First-principles data

Mn₃SnC (space group Pm-3m) by DFT (r2SCAN) -> near-Fermi-level density of states (DOS, window half-width ≈ 0.4 eV) 0.593 states/eV per atom, degree of spin polarisation around EF -27.43 %, largest local spin magnetic moment μ_spin 3.418 Bohr magnetons [observed: ordered moment 2.4 μB (cubic antiperovskite, powder, for Mn, neutron diffraction)]
AlB2-type YB₂ (space group P6/mmm) by hybrid DFT (HSE06) -> near-Fermi-level density of states (DOS, window half-width ≈ 0.4 eV) 0.237 states/eV per atom
CoCuSn₂ (space group P-6m2), neutral point defect V_Sn (next to 6 Co), periodic cell with 32 atoms by AM05 -> near-Fermi-level density of states (DOS, window half-width ≈ 0.4 eV) 0.762 states/eV per atom
CaTi₂Ga₄ (space group I4/mmm), neutral point defect Gaᵢ, periodic cell with 28 atoms by SOGGA -> near-Fermi-level density of states (DOS, window half-width ≈ 0.4 eV) 0.699 states/eV per atom